Computed values

When NbAlCo4 (F-43m) is calculated with DFT (r2SCAN), the DOS near E$_F$ (about ±0.2 eV) is 0.968 states/eV per atom, the spin polarization around the Fermi energy is -57.38 % and the maximum atom-resolved spin moment is 1.665 μB.
We ran r2SCAN+D3(BJ) on rhombohedral scandium titanium phosphide (ScTiP$_2$) (No. 166) (15 GPa) and found that its DOS near E$_F$ (about ±0.2 eV) is 0.434 states/eV per atom and its mean magnitude of the group velocity on the Fermi surface is 5.096 10⁵ m/s.
We ran WC on rhombohedral NaLuP$_2$O$_6$ (No. 146) and found that its average volume per atom is 13 Å³/atom.
We ran DFT (LDA) on Ti2Pt2AlSb (I-42d) (remark: doubtful) and found that its m$_h$* (harmonic average over directions) is 1.248 m_0.
We ran DFT (PBEsol) on hexagonal vanadium monoselenide (No. 194) (remark: not the ground state; without LO-TO splitting) and found that its top zone-centre optical mode is 254 cm-1.
We ran PET-OMAD-S (machine-learned potential) on tetragonal TaTiSi$_2$As$_2$ (No. 99) and found that its incompressibility is 143 GPa.
We ran CAM-B3LYP on Pb2SnS2Te (P-3m1) (at 6 GPa) (remark: doubtful: the run may have ended in a false, metastable or unconverged electronic or spin state) and found that its calculated band-gap energy is 0.3 eV.
When orthorhombic IrRh$_2$Al$_3$ intermetallic (No. 65) is calculated with PBEsol+DMFT, the largest long-lived d-shell local moment in the paramagnetic state is 0.055 μB, the largest instantaneous d-electron local moment is 1.118 μB and the quasiparticle mass enhancement 1/Z is 1.062.
We ran SevenNet-l3i5 (machine-learned potential) on CuIn3N2S2 (P-4m2) and found that its enthalpy of formation is -0.2 eV per atom.
We ran PET-MAD-S 1.6 (machine-learned potential) on hexagonal Cu$_7$Al intermetallic (No. 187) and found that its average volume per atom is 12 Å³/atom.
When monoclinic lanthanum aluminum gallium germanide (La$_6$Al$_3$GaGe$_2$) (No. 5) is calculated with PET-MAD-S 1.6 (machine-learned potential), the average volume per atom is 28 Å³/atom.
When trigonal cesium lead thallium chloride (CsPbTlCl$_6$) (No. 149) ((11$\bar{2}$0) in-plane biaxial strain of +1%) is calculated with r2SCAN+SOC, the energy relative to the unstrained structure is 0.190 meV atom⁻¹ and the mean in-plane stress (negative in compression) is 0.083 GPa.
We ran PET-MAD-S 1.6 (machine-learned potential) on BaSiF6 (R-3m) (+3% uniaxial strain along [0001], other dimensions held) (remark: without LO-TO splitting) and found that its top zone-centre optical mode is 695 cm-1.
When monoclinic ordered Ba$_{0.375}$Sr$_{0.625}$Si$_2$ (No. 6) is calculated with DFT (PBEsol), the incompressibility is 35 GPa.
We ran hybrid DFT (HSE06) on orthorhombic Ba$_4$SiGeO$_8$ (No. 31) and found that its highest phonon frequency at q = 0 for the cell used in the calculation is 917.8 cm-1.
We ran DFT (r2SCAN) on Na3LuBr6 (R3) and found that its low-frequency dielectric constant is 6.
When monoclinic tantalum carbide (Ta$_6$C$_5$) (No. 12) ((001) in-plane biaxial strain of -1%) is calculated with hybrid DFT (HSE06), the average volume per atom is 12 Å³/atom.
We ran DFT (r2SCAN) on rutile tin dioxide (No. 136) (-0.8% strain applied along the [110] axis) and found that its minimum optical phonon frequency ω$_{min}$ at the Γ point (imaginary modes negative) is 114.8 cm-1.
When rhombohedral cadmium tin bromide (CdSnBr$_6$) (No. 148) is calculated with optB88-vdW, the enthalpy of formation is -1.0 eV per atom.
When orthorhombic Ca$_2$Ga$_3$ intermetallic (No. 71) is calculated with hybrid DFT (HSE06), the minimum optical phonon frequency ω$_{min}$ at the Γ point (imaginary modes negative) is 36.98 cm-1.
When tetragonal titanium tungsten germanide (TiWGe) (No. 107) is calculated with vdW-DF2, the average volume per atom is 17 Å³/atom.
We ran r2SCAN+rVV10 on Zn2Ga2Sn (P-3m1) (on the lattice of Au2Ga2Sn) and found that its DOS near E$_F$ (about ±0.2 eV) is 0.392 states/eV per atom.
We ran hybrid DFT (HSE06) on trigonal indium gallium aluminum phosphide (InGa$_4$AlP$_6$) (No. 156) and found that its calculated band-gap energy is 1.8 eV.
When pyrite-type silica (6 GPa) is calculated with DFT (r2SCAN), the average volume per atom is 7 Å³/atom. As measured, SiO2 (P3221) at ambient pressure has a volume of 12.56 Å³/atom (diffraction).